CuS (space group P6₃mc) by PBEsol -> B_0 94 GPa
B2 RuZr (space group Pm3̄m), on the lattice of CuZr by PET-OMat-S (machine-learned potential) -> B_0 184 GPa
ordered AlAs₀.₅P₀.₅ (space group R3̄m) by PBE -> B_0 91 GPa
alpha-GeSe by LDA -> B_0 40 GPa; vs expt.: bulk modulus 37.9 GPa
ordered AlSe₀.₇₅S₀.₂₅ (space group P3m1) by SevenNet-l3i5+D3(BJ) (machine-learned potential) -> B_0 31 GPa
zinc-blende GaP (space group F-43m) by PBE -> B_0 77 GPa; vs expt.: bulk modulus 88.7 GPa (zincblende)
Fe₂Co₃Ni (space group P3m1) by EAM (force field) -> B_0 150 GPa
LuW₆Sn₆ (space group P6/mmm) by PET-OMat-S (machine-learned potential) -> B_0 152 GPa